formula	symmetry	system	functional	remark	result	experiment
cubic gallium mononitride	-	at a pressure of 3 GPa	DFT (PBEsol)	-	isotropic shear modulus μ (Hill approximation) 107.4 GPa; Young's modulus E in the Hill approximation 273.5 GPa; second-order elastic constant C11 283.0 GPa; second-order elastic constant C12 160.4 GPa; second-order elastic constant C44 156.2 GPa	GaN (F-43m): Young's modulus = 293 GPa (film, Berkovich nanoindentation), C12 = 149 GPa (film, 515 nm, 295 K, surface Brillouin scattering), C44 = 157.7 GPa (film, 515 nm, 295 K, surface Brillouin scattering); GaN (F-43m) at ambient pressure: C11 = 285 GPa (4.7 K, picosecond acoustics); GaN (P63mc) at ambient pressure: shear modulus = 120 GPa (isotropic average)
Hf₃Ti₃Fe₄Ni₂	I4/mmm	-	PET-OMat-S (machine-learned potential)	-	isotropic shear modulus μ (Hill approximation) 40.33 GPa; Young's modulus E in the Hill approximation 111.4 GPa; max. Γ phonon freq. (computed cell) 248.5 cm⁻¹; alloy formation enthalpy from the P4/mmm parent compounds Hf₃Fe₂Ni and Ti₃Fe₂Ni 24.12 meV/atom; Poisson's ratio (Voigt–Reuss–Hill average) 0.381; polycrystalline longitudinal sound velocity 4.635 km/s	-
Mg₂Sn₃S₅	R3̄m	-	PET-OMat-S (machine-learned potential)	-	isotropic shear modulus μ (Hill approximation) 31.79 GPa; Young's modulus E in the Hill approximation 81.14 GPa; second-order elastic constant C11 90.52 GPa; second-order elastic constant C12 34.93 GPa; second-order elastic constant C13 46.62 GPa; second-order elastic constant C33 113.4 GPa	-
K₂NaBi	F4̄3m	-	DFT (PBEsol)	-	isotropic shear modulus μ (Hill approximation) 7.34 GPa; Young's modulus E in the Hill approximation 18.95 GPa; second-order elastic constant C11 21.24 GPa; second-order elastic constant C12 11.99 GPa; second-order elastic constant C44 10.02 GPa; Poisson's ratio (Voigt–Reuss–Hill average) 0.290	-
MgBeGe₂As₂P₂	C2	-	PET-OMAD-S (machine-learned potential)	-	isotropic shear modulus μ (Hill approximation) 34.84 GPa; Young's modulus E in the Hill approximation 89.39 GPa; max. Γ phonon freq. (computed cell) 511.8 cm⁻¹; alloy formation enthalpy from the I4̄ parent compounds MgBeGe₂P₄ and MgBeGe₂As₄ 3.8 meV/atom; Poisson's ratio (Voigt–Reuss–Hill average) 0.283; polycrystalline longitudinal sound velocity 5.423 km/s	-
Mg₄SiGeO₈	P3m1	-	MACE-MPA-0 (machine-learned potential)	-	isotropic shear modulus μ (Hill approximation) 57.23 GPa; Young's modulus E in the Hill approximation 145.8 GPa; max. Γ phonon freq. (computed cell) 894.3 cm⁻¹; Poisson's ratio (Voigt–Reuss–Hill average) 0.273; polycrystalline longitudinal sound velocity 7.264 km/s; transverse elastic wave velocity in the polycrystal 4.057 km/s	-
Rh₂As₂SeS	P2₁	-	PET-OMAD-S+D3(BJ) (machine-learned potential)	-	isotropic shear modulus μ (Hill approximation) 84.70 GPa; Young's modulus E in the Hill approximation 214.9 GPa; max. Γ phonon freq. (computed cell) 359.5 cm⁻¹; alloy formation enthalpy from the P213 parent compounds RhAsS and RhAsSe 10.98 meV/atom; Poisson's ratio (Voigt–Reuss–Hill average) 0.269; polycrystalline longitudinal sound velocity 5.785 km/s	-
Ga₈PAs₅Sb₂	R3m	-	DFT (PBEsol)	-	isotropic shear modulus μ (Hill approximation) 37.79 GPa; Young's modulus E in the Hill approximation 94.80 GPa; second-order elastic constant C11 119.0 GPa; second-order elastic constant C12 40.85 GPa; second-order elastic constant C13 31.79 GPa; second-order elastic constant C33 132.0 GPa	-
Na2LiH3I2ClBr3	P1	-	r2SCAN meta-GGA	-	isotropic shear modulus μ (Hill approximation) 2.16 GPa; Young's modulus E in the Hill approximation 5.84 GPa; max. Γ phonon freq. (computed cell) 2434 cm⁻¹; Poisson's ratio (Voigt–Reuss–Hill average) 0.350; polycrystalline longitudinal sound velocity 1.849 km/s; transverse elastic wave velocity in the polycrystal 0.888 km/s	-
CaSnTe₂	R3̄m	-	PET-MAD-S 1.6 (machine-learned potential)	-	isotropic shear modulus μ (Hill approximation) 25.61 GPa; Young's modulus E in the Hill approximation 63.02 GPa; second-order elastic constant C11 68.49 GPa; second-order elastic constant C12 17.98 GPa; second-order elastic constant C13 28.02 GPa; second-order elastic constant C33 66.11 GPa	-
La₂CoCuC	P4/mmm	-	SevenNet-0 (machine-learned potential)	-	isotropic shear modulus μ (Hill approximation) 26.13 GPa; Young's modulus E in the Hill approximation 70.31 GPa; second-order elastic constant C11 129.2 GPa; second-order elastic constant C12 46.69 GPa; second-order elastic constant C13 29.96 GPa; second-order elastic constant C33 222.9 GPa	-
W2IrPt	Pmmm	-	PET-OMat-S (machine-learned potential)	-	isotropic shear modulus μ (Hill approximation) 162.3 GPa; Young's modulus E in the Hill approximation 412.3 GPa; Poisson's ratio (Voigt–Reuss–Hill average) 0.270; polycrystalline longitudinal sound velocity 5.029 km/s; transverse elastic wave velocity in the polycrystal 2.822 km/s; Debye temperature ΘD from the average sound velocity 376.0 K	-
Sr₂SnSiGe	Pm	-	PET-MAD-S 1.6 (machine-learned potential)	-	isotropic shear modulus μ (Hill approximation) 23.39 GPa; Young's modulus E in the Hill approximation 58.03 GPa; Poisson's ratio (Voigt–Reuss–Hill average) 0.240; polycrystalline longitudinal sound velocity 3.804 km/s; transverse elastic wave velocity in the polycrystal 2.224 km/s; Debye temperature ΘD from the average sound velocity 242.6 K	-
AlSiCN	P3m1	-	PET-OMAD-S (machine-learned potential)	-	isotropic shear modulus μ (Hill approximation) 137.6 GPa; Young's modulus E in the Hill approximation 335.4 GPa; second-order elastic constant C11 418.8 GPa; second-order elastic constant C12 114.9 GPa; second-order elastic constant C13 78.61 GPa; second-order elastic constant C33 407.9 GPa	-
Ag₂Zn₂AlGaTe₆	P1	-	DFT (PBEsol)	-	isotropic shear modulus μ (Hill approximation) 19.27 GPa; Young's modulus E in the Hill approximation 51.14 GPa; max. Γ phonon freq. (computed cell) 320.7 cm⁻¹; alloy formation enthalpy from the Cm parent compounds AgZnGaTe₃ and AgZnAlTe₃ 0.222 meV/atom; Poisson's ratio (Voigt–Reuss–Hill average) 0.327; polycrystalline longitudinal sound velocity 3.619 km/s	-
MgZn₃Ge₄As₈	P1	-	DFT (PBEsol)	-	isotropic shear modulus μ (Hill approximation) 34.49 GPa; Young's modulus E in the Hill approximation 87.85 GPa; Poisson's ratio (Voigt–Reuss–Hill average) 0.274; polycrystalline longitudinal sound velocity 4.690 km/s; transverse elastic wave velocity in the polycrystal 2.619 km/s	-
Ba₂AuAs	R3m	-	DFT (PBEsol)	-	isotropic shear modulus μ (Hill approximation) 12.98 GPa; Young's modulus E in the Hill approximation 33.67 GPa; second-order elastic constant C11 44.29 GPa; second-order elastic constant C12 21.45 GPa; second-order elastic constant C13 18.56 GPa	-
ordered Mg₀.₁₂₅Zn₀.₈₇₅S	P3m1	-	SevenNet-l3i5 (machine-learned potential)	-	isotropic shear modulus μ (Hill approximation) 27.30 GPa; Young's modulus E in the Hill approximation 72.02 GPa; second-order elastic constant C11 104.9 GPa; second-order elastic constant C12 51.79 GPa; second-order elastic constant C13 41.23 GPa; second-order elastic constant C33 118.1 GPa	-
K3SH	Pm-3m	-	PET-OMat-S (machine-learned potential)	-	isotropic shear modulus μ (Hill approximation) 12.18 GPa; Young's modulus E in the Hill approximation 29.12 GPa; second-order elastic constant C11 42.42 GPa; second-order elastic constant C12 2.73 GPa; second-order elastic constant C44 8.68 GPa; Poisson's ratio (Voigt–Reuss–Hill average) 0.196	-
LiSi2P3	Imm2	-	DFT (PBEsol)	-	isotropic shear modulus μ (Hill approximation) 32.02 GPa; Young's modulus E in the Hill approximation 82.90 GPa; Poisson's ratio (Voigt–Reuss–Hill average) 0.295; polycrystalline longitudinal sound velocity 6.916 km/s; transverse elastic wave velocity in the polycrystal 3.732 km/s; Debye temperature ΘD from the average sound velocity 466.6 K	-
carbon dioxide (CO₂)	P4₃2₁2	-	DFT (PBEsol)	-	isotropic shear modulus μ (Hill approximation) 137.8 GPa; Young's modulus E in the Hill approximation 306.4 GPa; second-order elastic constant C11 344.3 GPa; second-order elastic constant C12 24.30 GPa; second-order elastic constant C13 61.91 GPa	CO2 (solid, Pa-3): Young's modulus = 13.12 GPa (80 K)
HgZnSeTe	P3m1	-	DFT (PBEsol)	-	isotropic shear modulus μ (Hill approximation) 16.67 GPa; Young's modulus E in the Hill approximation 44.91 GPa; second-order elastic constant C11 68.24 GPa; second-order elastic constant C12 38.42 GPa; second-order elastic constant C13 33.50 GPa; second-order elastic constant C33 95.81 GPa	-
Ba₂TiSnSe₆	Fm3̄m	-	DFT (PBEsol)	-	isotropic shear modulus μ (Hill approximation) 21.81 GPa; Young's modulus E in the Hill approximation 57.71 GPa; second-order elastic constant C11 93.66 GPa; second-order elastic constant C12 34.62 GPa; second-order elastic constant C44 17.78 GPa; Poisson's ratio (Voigt–Reuss–Hill average) 0.323	-
SrNiCuSi	P6₃mc	-	PET-OMat-S (machine-learned potential)	-	isotropic shear modulus μ (Hill approximation) 30.98 GPa; Young's modulus E in the Hill approximation 81.03 GPa; second-order elastic constant C11 165.2 GPa; second-order elastic constant C12 61.85 GPa; second-order elastic constant C13 30.49 GPa; second-order elastic constant C33 92.86 GPa	-
CaCuAs	P6₃/mmc	-	PET-OMAD-S (machine-learned potential)	-	isotropic shear modulus μ (Hill approximation) 45.14 GPa; Young's modulus E in the Hill approximation 110.5 GPa; second-order elastic constant C11 166.5 GPa; second-order elastic constant C12 47.40 GPa; second-order elastic constant C13 32.39 GPa; second-order elastic constant C33 82.44 GPa	-
Ti₄Ru	R3̄m	-	PET-OMat-S (machine-learned potential)	-	isotropic shear modulus μ (Hill approximation) 55.27 GPa; Young's modulus E in the Hill approximation 145.4 GPa; second-order elastic constant C11 208.5 GPa; second-order elastic constant C12 99.06 GPa; second-order elastic constant C13 85.86 GPa; second-order elastic constant C33 225.4 GPa	-
PdPt₃Ag₄	C222	-	PET-MAD-S 1.6 (machine-learned potential)	-	isotropic shear modulus μ (Hill approximation) 39.26 GPa; Young's modulus E in the Hill approximation 108.1 GPa; max. Γ phonon freq. (computed cell) 190.4 cm⁻¹; alloy formation enthalpy from the I41/amd parent compounds PdAg and PtAg -5.772 meV/atom; Poisson's ratio (Voigt–Reuss–Hill average) 0.377; polycrystalline longitudinal sound velocity 3.715 km/s	-
AgCu₂I₄	P4̄2m	-	PET-MAD-S 1.6 (machine-learned potential)	-	isotropic shear modulus μ (Hill approximation) 8.12 GPa; Young's modulus E in the Hill approximation 21.71 GPa; second-order elastic constant C11 30.51 GPa; second-order elastic constant C12 20.91 GPa; second-order elastic constant C13 18.27 GPa; second-order elastic constant C33 25.98 GPa	-
Ni3PdAg	C2/c	-	EAM (force field)	-	isotropic shear modulus μ (Hill approximation) 37.48 GPa; Young's modulus E in the Hill approximation 102.6 GPa; max. Γ phonon freq. (computed cell) 249.7 cm⁻¹; alloy formation enthalpy from the Immm parent compounds Pd₄Ag and Ni₄Ag 33.94 meV/atom; Poisson's ratio (Voigt–Reuss–Hill average) 0.369; polycrystalline longitudinal sound velocity 4.317 km/s	-
CsZn4P2As	P4/mmm	-	PBEsol+SOC	doubtful: differences from other cells or methods may come from unequal k-meshes, smearings or other settings	isotropic shear modulus μ (Hill approximation) 24.51 GPa; Young's modulus E in the Hill approximation 61.24 GPa; second-order elastic constant C11 97.83 GPa; second-order elastic constant C12 17.89 GPa; second-order elastic constant C13 22.23 GPa; second-order elastic constant C33 56.38 GPa	-
Nb₈AgPd₃	C2/m	-	MACE-MPA-0 (machine-learned potential)	-	isotropic shear modulus μ (Hill approximation) 56.83 GPa; Young's modulus E in the Hill approximation 152.9 GPa; max. Γ phonon freq. (computed cell) 193.7 cm⁻¹; alloy formation enthalpy from the Fmmm parent compounds Nb₂Pd and Nb₂Ag 9.581 meV/atom; Poisson's ratio (Voigt–Reuss–Hill average) 0.345; polycrystalline longitudinal sound velocity 5.047 km/s	-
ordered In₀.₅Ga₀.₅Sb	P3m1	-	DFT (PBEsol)	-	isotropic shear modulus μ (Hill approximation) 24.15 GPa; Young's modulus E in the Hill approximation 61.66 GPa; second-order elastic constant C11 79.72 GPa; second-order elastic constant C12 31.64 GPa; second-order elastic constant C13 23.32 GPa; second-order elastic constant C33 98.40 GPa	-